Simulation summary

According to GGA-PBEsol, Al1 Ga5 In2 P8 [P3m1, No. 156] (uniaxially strained by +2% along [1-100]) has a strain-induced change in total energy of 3.050 meV/atom and a longitudinal stress in uniaxial tension (+) or compression (−) of 2.356 GPa.

At the GGA-PBEsol level, Ge5 Si1 [Imm2, No. 44] (biaxially strained by +0.75% in the (001) plane) shows a calculated Eg (direct) of 0.323 eV.

According to PBE+D3(BJ), Al1 Ga1 In2 P4 [P1, No. 1] (ordered P1 structure with 50% unlike-atom pairs) has an energy difference ΔE with respect to the Cm arrangement having 46% dissimilar-atom pairs of -9.186 meV/atom.

According to GLLB-SC, Ge2Si [I-4m2] (+1% biaxial strain in the (110) plane) has a harmonic mean of the directional hole effective masses of 0.118 mₑ.

According to GGA-PBE, Al1 Bi2 Fe1 O6 [R3, No. 146] (remark: not the ground state) has a lattice constant a of 5.549 Å, a cell parameter along the c axis of 13.87 Å, a density of 8.036 g cm⁻³, a ⟨dNN⟩ of 2.009 Å, a d_min(Bi–first shell) of 2.290 Å and a distance from bismuth to the furthest atom in its first coordination sphere of 2.516 Å.

At the r²SCAN+D3(BJ) level, ordered GaSe0.5S0.5 [Pmn21, No. 31] (remark: doubtful: it includes the strain energy of another functional's geometry) shows a formation energy of -0.67 eV per atom.

At the GGA-PBEsol level, a 2D form of Al2 Ga1 In3 Se4 Te2 shows an IP of 5.52 eV.

According to PBE+D3(BJ), S3 Sn1 Zn1 [P3m1, No. 156] (P3m1 starting geometry) has a conduction-band effective mass of 0.40 mₑ.

According to r²SCAN, NiCu2Zn [P4/mmm] (+1.5% uniaxial strain along [001]) (remark: doubtful) has a mean Fermi velocity ⟨vF⟩ of 6.386 10⁵ m/s.

At the PET-OMat-S (machine-learned potential) level, siderite (iron carbonate) [R-3c, No. 167] shows a V/N of 10.2 Å³ per atom. As measured, it has a volume of 9.76 Å³/atom (diffraction).

At the GGA-PBE level, Bi1 La1 O6 Sc2 [P3m1, No. 156] (external pressure of 7.5 GPa) shows a relative volume change of -6.043 %.

At the MACE-MPA-0 (machine-learned potential) level, Co6 Fe1 Mn1 [P4/mmm, No. 123] shows a lowest optical phonon frequency at Γ (imaginary shown as negative) of 131.4 cm-1.

According to GGA-PBEsol, Li1 O3 Zn2 [C2/c, No. 15] has a density of 5.643 g cm⁻³, a ⟨dNN⟩ of 2.057 Å, a lattice constant a of 5.132 Å, a b-axis length of 8.855 Å, a cell parameter along the c axis of 9.762 Å and a conventional unit-cell parameter β of 99.76 deg.

According to DFT-LDA, O7 W1 Zn4 [F-43m, No. 216] (biaxially strained by +1% in the (111) plane) has an average in-plane normal stress (+ tensile, − compressive) of 2.453 GPa.

According to SevenNet-0 (machine-learned potential), NbP (niobium phosphide) [I41md, No. 109] has an incompressibility of 179 GPa. When NbP (I41md) is measured, the bulk modulus is 207 GPa (synchrotron XRD in a diamond anvil cell).

At the PET-OMat-S (machine-learned potential) level, Fe2Co3Ni3 [P4mm] shows a C44 of 130.5 GPa, a ν_VRH of 0.286, a longitudinal wave velocity of the polycrystalline aggregate of 5.727 km s⁻¹, a polycrystalline transverse sound velocity of 3.135 km s⁻¹ and an elastic-constant Debye temperature TD of 467.9 K.